DFT results

Q: What does rigid-ion Morse (force field) give for diopside (MgCaSi$_2$O$_6$) (-1.5% uniaxial deformation along [010])?
A: The elastic strain energy is 1.058 meV/atom and the longitudinal stress in uniaxial tension (+) or compression (−) is -2.011 GPa.

Task: estimate the HSE06@PBE result for GeSi2O6 [C2] (-1.6% uniaxial strain along [001]).
Answer: computed band-gap energy 6.5 eV

Q: What does PBE give for Zr$_2$HfN$_3$ [No. 164]?
A: The length of lattice vector a is 3.236 Å, the cell length c is 7.944 Å, the mass density is 9.290 g/cm^3 and the avg. NN distance r$_{NN}$ is 2.273 Å.

Task: estimate the PBE result for B2 PtTi [No. 221].
Answer: mean atomic volume 16 Å³/atom
Experimentally, PtTi (Pm-3m) has a volume of 16.26 Å³/atom (diffraction).

Q: What does LDA give for Mg2HfZrO6 [Amm2] (at 12 GPa)?
A: The computed band-gap energy is 1.8 eV.

Task: estimate the MACE-MPA-0 (machine-learned potential) result for an isolated sheet of In$_2$Te$_3$ (cell parameters taken from Sb$_2$Te$_3$).
Answer: frequency of the lowest Γ-point optical mode (negative values denote imaginary frequencies) -52.36 cm^-1

Q: What does PBE give for Pb4HgSnS6 [P-3m1]?
A: The conduction-band effective mass is 0.17 m₀.

Task: estimate the PBE result for NiAu2AgSn4 [P2/m].
Answer: formation energy per atom -0.2 eV atom⁻¹

Task: estimate the PBE result for Fe4HoSi6 [I-42m, tetragonal].
Answer: mean atomic volume 14 Å³/atom

Q: What does SevenNet-0 (machine-learned potential) give for Nb$_2$O$_5$ [No. 59]?
A: The mean atomic volume is 15 Å³/atom.
As measured, Nb2O5 (C2/c) has a volume of 11.91 Å³/atom (diffraction).

Q: What does PBE+D3(BJ) give for Sn$_2$SSe$_3$ [No. 12] ((100) biaxial strain, ε = -1%)?
A: The computed minimum direct band gap is 0.583 eV.

Task: estimate the PBE+D3(BJ) result for TaInYKO$_6$ [No. 99] (remark: doubtful).
Answer: conduction-band effective mass 0.44 m₀

Q: What does PBEsol give for BiCuSeO [P4/nmm] (-2% biaxial strain in the (110) plane) (remark: doubtful: the gap is so narrow that the bands may be inverted)?
A: The directionally averaged hole effective mass (harmonic mean) is 0.404 m₀.
As measured, BiCuSeO (P4/nmm) has a hole mass of 0.8 m_e (polycrystal, 298 K, density-of-states, undoped, single parabolic band analysis with acoustic phonon scattering, Seebeck and carrier concentration).

Q: What does PBE give for Co$_3$La$_2$ [No. 64] ((001) biaxial strain, ε = -1%)?
A: The longest Co–X distance (X = first-shell neighbor) is 2.467 Å and the ε$_⊥$ (normal to the (001) plane) is 1.643 %.

Task: estimate the optB88-vdW result for MoSeTe [No. 187] ([11-20], [1-100] shear strain component = +1.8%).
Answer: elastic strain energy 1.337 meV/atom and τ 0.968 GPa

Q: What does r2SCAN give for PbTlLi$_2$ [No. 225]?
A: The modulus of rigidity (Hill average) is 11.72 GPa, the E$_{VRH}$ is 31.47 GPa, the C$_{11}$ is 39.78 GPa, the C$_{12}$ is 30.19 GPa, the C$_{44}$ is 20.98 GPa and the ν (Hill average) is 0.343.

Q: What does MS2 give for FeNbTe4 [Pm] (remark: doubtful: it includes the strain energy of another functional's geometry)?
A: The formation energy per atom is -0.3 eV atom⁻¹.

Task: estimate the LDA result for cadmoselite (CdSe) (remark: without LO-TO splitting).
Answer: ω$_{max}$(Γ) 192 cm^-1

Q: What does PBE give for In3AlO6 [R3]?
A: The frequency of the lowest Γ-point optical mode (negative values denote imaginary frequencies) is 127.5 cm^-1, the mean clamped-ion dielectric constant is 4.663 and the long-wavelength index of refraction (isotropic average) is 2.159.

Q: What does PBE give for CuPt-ordered GaInSb$_2$ ((0001) biaxial strain, ε = -0.75%) (remark: without LO-TO splitting)?
A: The ω$_{max}$(Γ) is 198 cm^-1.

Q: What does PBE give for ZrGeO$_4$ [No. 125] (remark: doubtful)?
A: The directionally averaged hole effective mass (harmonic mean) is 2.051 m₀.

Task: estimate the MACE-MPA-0+D3(BJ) (machine-learned potential) result for Sn2CO6 [C222] (remark: doubtful: it relaxed to a cell whose proportions differ from the given one's by over 8%; without LO-TO splitting).
Answer: ω$_{max}$(Γ) 962 cm^-1

Task: estimate the BLYP result for Co [No. 229] (remark: doubtful: the cell is unstable against strain in DFT).
Answer: C$_{11}$ 153.6 GPa, C$_{12}$ 191.8 GPa and C$_{44}$ 103.9 GPa

Task: estimate the PBE result for TiRuSr$_2$O$_6$ [No. 123] (under 8 GPa pressure).
Answer: computed band-gap energy 0.0 eV

Q: What does LDA give for SnGeSe$_2$ [No. 26]?
A: The modulus of rigidity (Hill average) is 23.61 GPa, the E$_{VRH}$ is 59.08 GPa and the ν (Hill average) is 0.251.

Q: What does MACE-MPA-0+D3(BJ) (machine-learned potential) give for InGa3PAs3 [Pm]?
A: The mean atomic volume is 24 Å³/atom.

Task: estimate the r²SCANh result for SnAsF [F-43m] (remark: doubtful: the run may have ended in a false, metastable or unconverged electronic or spin state).
Answer: computed minimum direct band gap 0.253 eV

Q: What does SevenNet-l3i5 (machine-learned potential) give for Ti$_2$SnO$_6$ [No. 21]?
A: The mean atomic volume is 22 Å³/atom.

Task: estimate the PBEsol result for SnC$_3$O$_8$ [No. 5] (remark: doubtful).
Answer: conduction-band effective mass 0.69 m₀

Q: What does LDA give for RuSe$_2$ [No. 164]?
A: The bulk modulus B is 80 GPa.

Q: What does r2SCAN give for Li$_3$NaH$_8$N$_4$ [No. 5] (under 1.5 GPa pressure) (remark: without LO-TO splitting)?
A: The ω$_{max}$(Γ) is 3506 cm^-1.

Q: What does r2SCAN give for AlInO$_3$ [No. 8]?
A: The formation energy per atom is -2.5 eV atom⁻¹.